| crystal | space group | case | method | remark | result | experiment |
|---|---|---|---|---|---|---|
| Ta2NiIrPt2Zn2 | C222, #21 | (001) in-plane biaxial strain of +1.6%, no out-of-plane cell relaxation | r²SCAN | - | density of electronic states g(E) within roughly 0.2 eV on either side of the Fermi level 0.604 states/eV per atom; strain energy per atom 12.52 meV per atom; half-trace of the in-plane stress tensor (compression negative) 8.196 GPa | - |
| GaTe | R-3m, #166 | - | rVV10 | - | lowest zone-center optical phonon frequency (negative if imaginary) 44.48 cm-1 | - |
| Ba2CdC3N6 | C2/m | - | BEEF-vdW | - | calculated energy gap 2.6 eV | - |
| Ta3Ge5As | C2 | - | DFT-LDA | - | density of electronic states g(E) within roughly 0.2 eV on either side of the Fermi level 0.323 states/eV per atom | - |
| B2 FeSi | - | under biaxial strain of +1% in the (001) plane | HSE | - | lowest zone-center optical phonon frequency (negative if imaginary) 312.3 cm-1 | - |
| TiCo2Al2 | I4/mmm, #139 | - | GGA-PBEsol | - | mean atomic volume 13 A^3/atom | - |
| Rb2AuI | R-3m, #166 | - | GGA-PBEsol | - | G_H 5.09 GPa; polycrystalline Young's modulus (Hill) 13.22 GPa; elastic tensor component C11 17.54 GPa; elastic tensor component C12 6.08 GPa; elastic tensor component C13 9.22 GPa | - |
| PdAuSn4 | P4/mmm, #123 | - | HISS+SOC | - | mean atomic volume 24 A^3/atom | - |
| rhombohedral graphite (C) | R-3m | -2.4% biaxial strain in the (0001) plane | DFT-LDA | - | mean atomic volume 8 A^3/atom | unstrained C (R-3m): volume = 8.74 Å³/atom (diffraction) |
| enargite (Cu3AsS4) | - | under biaxial strain of +1% in the (100) plane | r²SCAN | - | strain energy per atom 1.718 meV per atom; half-trace of the in-plane stress tensor (compression negative) 1.514 GPa | - |
| Cu2Ir | Cmcm, #63 | - | r²SCAN | - | density ρ 13.99 g/cm3; mean nearest-neighbour distance 2.544 Å; unit cell dimension a 7.869 Å; lattice parameter b 4.471 Å; lattice parameter c 4.309 Å; ⟨d⟩ from the Ir site to its 14 NNs 2.763 Å | - |
| KTlPb2Cl6 | R3 | +3% biaxial strain in the (10-10) plane, other dimensions held | mBEEF | - | calculated E_g (direct) 3.606 eV | - |
| AlB3Sb2As2 | Cm, #8 | - | optB86b-vdW | doubtful: it includes the strain energy of another functional's geometry | heat of formation 0.3 eV atom⁻¹ | - |
| Ti3IrRhIn3 | P-6, #174 | - | GGA-PBEsol | - | heat of formation -0.5 eV atom⁻¹ | - |
| InGa2Te2Se | Cm | - | rVV10 | - | mean atomic volume 32 A^3/atom | - |
| SrAl4O7 | C2/c, #15 | under biaxial strain of +1% in the (001) plane | SCAN+rVV10 | - | mean atomic volume 13 A^3/atom | unstrained SrAl4O7 (C2/c): volume = 13.03 Å³/atom (diffraction) |
| MgCN2 | R-3m, #166 | - | HSE | - | calculated energy gap 1.6 eV | - |
| Mg2CdZnO4 | P-4m2, #115 | - | optPBE-vdW | without LO-TO splitting | highest optical phonon frequency at Γ 598 cm-1 | - |
| ZnP2 | P63/mmc | - | HSE | doubtful | density of electronic states g(E) within roughly 0.2 eV on either side of the Fermi level 0.303 states/eV per atom | - |
| SrGeF6 | R-3m, #166 | - | HSE | without LO-TO splitting | highest optical phonon frequency at Γ 642 cm-1 | - |
| wurtzite ZnSe | P63mc | - | PET-OMAD-S (machine-learned potential) | - | G_H 29.04 GPa; polycrystalline Young's modulus (Hill) 75.71 GPa; elastic tensor component C11 106.1 GPa; elastic tensor component C12 49.12 GPa; elastic tensor component C13 36.73 GPa; elastic tensor component C33 120.3 GPa | ZnSe (F-43m): shear modulus = 29.1 GPa, Young's modulus = 67 GPa (polycrystal, standard CVD) |
| HfZr2 | P6/mmm, #191 | under biaxial strain of -1.5% in the (0001) plane | HSE | - | lowest zone-center optical phonon frequency (negative if imaginary) 118.4 cm-1 | - |
| TiRu2Ni | P4/mmm, #123 | - | DFT-LDA | - | density of electronic states g(E) within roughly 0.2 eV on either side of the Fermi level 0.993 states/eV per atom; mean Fermi velocity ⟨v_F⟩ 3.920 10⁵ m/s | - |
| Y2CuAu | Fm-3m | - | PET-OMAD-S (machine-learned potential) | without LO-TO splitting | highest optical phonon frequency at Γ 164 cm-1 | - |
| MgYAu2 | Fm-3m | - | HSE | doubtful: it includes the strain energy of another functional's geometry | heat of formation -0.8 eV atom⁻¹ | - |
| Nb4CN3 | Amm2, #38 | - | vdW-DF3-opt1 | - | density of electronic states g(E) within roughly 0.2 eV on either side of the Fermi level 0.396 states/eV per atom | - |
| Sc2N | P6_3mc, #186 | under biaxial strain of +2.4% in the (11-20) plane | OFR2 | - | mean atomic volume 16 A^3/atom | - |
| MgSnPbAs2 | Cm, #8 | - | AM05 | - | calculated energy gap 0.0 eV | - |
| Nb4Mo | I4/m, #87 | - | OFR2 | - | mean atomic volume 17 A^3/atom | - |
| Y6MoO12 | R-3, #148 | uniaxial [11-20] strain of -1.5% | PET-MAD-S 1.6 (machine-learned potential) | - | mean atomic volume 13 A^3/atom | - |
| L-Mg2NF | - | - | GLLB-SC | - | calculated energy gap 4.8 eV | - |
| ordered MgP0.5As1.5 | Cmc2_1, #36 | - | MS-PBEl | - | heat of formation -0.3 eV atom⁻¹ | - |